Simulation summary

DFT (PBE) run on ZrVC2 (R-3m), -1.2% uniaxial strain along [11-20] finished: DOS near EF (about ±0.2 eV) = 0.452 states/eV per atom, ⟨vF⟩ = 3.950 10⁵ m/s, energy difference ΔE with respect to the unstrained lattice = 2.107 meV atom⁻¹, longitudinal stress in uniaxial tension (+) or compression (−) = -5.101 GPa
WC run on Nb6PtPd (P4/mmm) finished: DOS near EF (about ±0.2 eV) = 1.008 states/eV per atom
DFT (PBEsol) run on TaRuAgCo (Pmmm) finished: DOS near EF (about ±0.2 eV) = 0.646 states/eV per atom, ⟨vF⟩ = 2.722 10⁵ m/s, DOS spin polarization near EF = -67.16 %, maximum atom-resolved spin moment = 0.802 μB
DFT (PBEsol) run on tetragonal Co₂Sr₂O₅ (No. 123), magnetic moments reversed on every other (100) plane finished: DOS near EF (about ±0.2 eV) = 1.037 states/eV per atom, DOS spin polarization near EF = 12.75 %, maximum atom-resolved spin moment = 2.038 μB, energy difference ΔE relative to the calculation started from ferromagnetic (FM) order = 203.9 meV per Co atom [experiment: SrCoO2.5 (Ima2): ordered moment = 3.12 μB (for Co, give or take 0.13, the larger of two, on the octahedral site, at 10 K, by neutron diffraction, on a powder)]
DFT (PBEsol) run on HfWCSi (R3m), +1.6% biaxial strain in the (0001) plane finished: DOS near EF (about ±0.2 eV) = 0.300 states/eV per atom, ⟨vF⟩ = 3.736 10⁵ m/s, energy difference ΔE with respect to the unstrained lattice = 4.878 meV atom⁻¹, mean biaxial stress (tension positive) = 3.644 GPa
r2SCAN meta-GGA run on hexagonal VMoS₄ (No. 187) finished: DOS near EF (about ±0.2 eV) = 0.094 states/eV per atom, DOS spin polarization near EF = -50.22 %, maximum atom-resolved spin moment = 0.971 μB
DFT (PBEsol) run on InGe (I-4m2) finished: DOS near EF (about ±0.2 eV) = 0.488 states/eV per atom, ⟨vF⟩ = 10.35 10⁵ m/s
vdW-DF-cx run on TiWCr2C2 (P4mm), -1.5% uniaxial strain along [110] finished: DOS near EF (about ±0.2 eV) = 0.599 states/eV per atom
DFT (PBEsol) run on Y3Hf3CoHg2 (Amm2), -0.8% uniaxial strain along [010] finished: DOS near EF (about ±0.2 eV) = 1.274 states/eV per atom, energy difference ΔE with respect to the unstrained lattice = 0.338 meV atom⁻¹, longitudinal stress in uniaxial tension (+) or compression (−) = -0.503 GPa
DFT (PBEsol) run on orthorhombic CoNi₅Si₂Ge (No. 38) finished: DOS near EF (about ±0.2 eV) = 0.529 states/eV per atom
rev-vdW-DF2 run on orthorhombic CrBiS₂Br₂ (No. 25) finished: DOS near EF (about ±0.2 eV) = 0.245 states/eV per atom, DOS spin polarization near EF = 99.96 %, maximum atom-resolved spin moment = 2.977 μB
DFT (PBE) run on orthorhombic NiPtCo (No. 44), biaxial ε∥ = -2%, (001) plane finished: DOS near EF (about ±0.2 eV) = 0.935 states/eV per atom, ⟨vF⟩ = 3.277 10⁵ m/s, DOS spin polarization near EF = -61.45 %, maximum atom-resolved spin moment = 1.938 μB, energy difference ΔE with respect to the unstrained lattice = 12.70 meV atom⁻¹, mean biaxial stress (tension positive) = -7.762 GPa
r2SCAN meta-GGA run on Heusler Zn₂AgAu finished: DOS near EF (about ±0.2 eV) = 0.227 states/eV per atom, ⟨vF⟩ = 14.88 10⁵ m/s, modulus of rigidity (Hill average) = 26.30 GPa, Hill Young's modulus EH = 73.69 GPa, elastic stiffness coefficient c11 = 132.3 GPa, elastic stiffness coefficient c12 = 119.4 GPa
vdW-DF-C09 run on rhombohedral TiHgSnTe₄ (No. 160) finished: DOS near EF (about ±0.2 eV) = 0.520 states/eV per atom, DOS spin polarization near EF = 57.49 %, maximum atom-resolved spin moment = 0.428 μB
DFT (PBE) run on TiCoPt2Al2 (Amm2) finished: DOS near EF (about ±0.2 eV) = 0.745 states/eV per atom, DOS spin polarization near EF = 4.50 %, maximum atom-resolved spin moment = 0.124 μB
DFT (PBE) run on trigonal TiTa₂C₃ (No. 164), biaxial ε∥ = -1.5%, (112̄0) plane (remark: doubtful: the average over energy may be far from the value at the Fermi level itself, and can even change the other way) finished: DOS near EF (about ±0.2 eV) = 0.319 states/eV per atom